DFT results

PBEsol+DMFT run on CuRh in Pm-3m finished: largest lasting moment of a d shell in the paramagnet = 0.326 μB, largest instantaneous moment of a d shell = 1.262 μB, mass enhancement of the quasiparticles = 1.379
r2SCAN+rVV10+SOC run on Bi2CaS4 in R-3m finished: formation energy = -0.97 eV/atom
DFT-r2SCAN run on ZnS in P6_3mc, +2% biaxial strain in the (0001) plane (remark: without LO-TO splitting) finished: highest zone-center phonon = 335 cm-1 [experimental value: unstrained ZnS (F-43m): highest zone-centre phonon = 277 cm⁻¹ (Raman scattering at room temperature)]
DFT-PBEsol run on InCuCa2 in P4/mmm (remark: without LO-TO splitting) finished: highest zone-center phonon = 181 cm-1
DFT-HSE06 run on CdMgTe2 in R3m, -3% uniaxial strain along [0001], other dimensions held finished: calculated band gap = 2.19 eV
DFT-r2SCAN run on Zr3N4 in R-3m, -0.8% biaxial strain in the (0001) plane finished: volume = 12.2 Å³/atom [experimental value: unstrained Zr3N4 (I-43d): volume = 10.94 Å³/atom (diffraction)]
DFT-r2SCAN run on Pt7AgGe2 in Cm finished: formation energy = -0.21 eV/atom
DFT-r2SCAN run on ZnSn4Se5 in I4 finished: electron effective mass = 0.24 m_e
DFT-HSE06 run on ScGd3O in Pm-3m, at 4.5 GPa (remark: not the ground state) finished: lowest optical phonon at the zone centre (negative if imaginary) = 96.52 cm⁻¹
DFT-PBEsol run on Pd2Au in I4/mmm (remark: without LO-TO splitting) finished: highest zone-center phonon = 197 cm-1
PET-OMat-S (machine-learned potential) run on RhNaSe2 in R3m finished: volume = 21.1 Å³/atom
DFT-r2SCAN run on Cu4Zn5 in I4/mmm, at 8 GPa finished: density of states within about 0.2 eV of the Fermi level = 0.197 states/eV per atom
WC run on AgAlSnS4 in I-4 (remark: doubtful: it includes the strain energy of another functional's geometry) finished: formation energy = -0.58 eV/atom
DFT-PBEsol run on SrPbTeO6 in P312 finished: static dielectric constant = 11.0
DFT-HSE06 run on Tl2KNaBr4 in Cmmm (remark: doubtful: it includes the strain energy of another functional's geometry) finished: energy of mixing from NaTl3Br4 and NaK3Br4 in the Cmmm structure = 0.437 meV/atom
DFT-r2SCAN run on PdCaF6 in Fm-3m, +1% biaxial strain in the (111) plane finished: lattice constant a = 8.296 Å, density = 3.031 g/cm³, mean distance to the nearest neighbour = 1.949 Å, shortest distance from F to its first shell of neighbours = 1.907 Å, longest distance from F to its first shell of neighbours = 1.907 Å, strain normal to the (111) plane = -1.555 % [experimental value: unstrained PdCaF6 (LiSbF6 type, R-3): density = 3.8 g/cm³ (direct density measurement)]
DFT-r2SCAN run on HfZrP2S2 in Imm2 finished: lowest optical phonon at the zone centre (negative if imaginary) = 107.4 cm⁻¹
MACE-MPA-0 (machine-learned potential) run on Mg3CaH4As4 in P2 finished: shear modulus (Hill average) = 15.37 GPa, Young's modulus (Hill average) = 39.67 GPa, Poisson's ratio (Hill average) = 0.290, longitudinal speed of sound in a polycrystal = 4.136 km/s, transverse speed of sound in a polycrystal = 2.247 km/s, elastic Debye temperature = 280.0 K
DFT-HSE06 run on AuRb2Br in R-3m finished: volume = 44.0 Å³/atom
optB88-vdW run on Cu3SbS4 in P-43m, +2.4% uniaxial strain along [111], other dimensions held finished: density of states within about 0.2 eV of the Fermi level = 0.444 states/eV per atom, energy relative to the unstrained cell = 3.961 meV/atom, uniaxial stress, positive in tension = 2.469 GPa
optB88-vdW run on CdPd in Pm-3m, on the lattice of PdIn finished: density of states within about 0.2 eV of the Fermi level = 0.427 states/eV per atom
HISS+SOC run on Ni2TaTiSi2 in Amm2 finished: density of states within about 0.2 eV of the Fermi level = 0.316 states/eV per atom
WC run on Au4K4SeS3 in Pm finished: calculated band gap = 2.03 eV
DFT-HSE06 run on AlRh2Si2 in C2/m finished: volume = 14.2 Å³/atom
DFT-r2SCAN run on TiZrHf2O8 in Cmmm finished: formation energy = -3.70 eV/atom
DFT-r2SCAN run on Zn3BeS4 in P-4m2 (remark: without LO-TO splitting) finished: highest zone-center phonon = 564 cm-1
DFT-HSE06 run on Zn4Ca4S5Se3 in P3m1 finished: calculated band gap = 2.34 eV
DFT-r2SCAN run on wolframite-type TaInO4 (remark: doubtful: two programs disagree under PBEsol) finished: mean lattice thermal conductivity at 300 K = 12.28 W/(m K), mean lattice thermal conductivity at 300 K with a single isotope of each element = 12.29 W/(m K)
DFT-r2SCAN run on AlAgS2 in P3m1, +1% biaxial strain in the (10-10) plane, other dimensions held finished: lowest optical phonon at the zone centre (negative if imaginary) = 25.34 cm⁻¹
DFT-r2SCAN run on AlRh2Mg in P4/mmm finished: density = 7.745 g/cm³, mean distance to the nearest neighbour = 2.616 Å, lattice constant a = 4.275 Å, lattice constant c = 3.016 Å, mean distance from the Rh site to its 8 nearest neighbours = 2.616 Å
DD-RSH-CAM run on β-Si3N4 finished: calculated band gap = 7.00 eV [experimental value: Si3N4 (amorphous): band gap = 5.0 eV (approximate value)]
PBEsol+SOC run on AuMoTi2 in Fm-3m finished: volume = 15.6 Å³/atom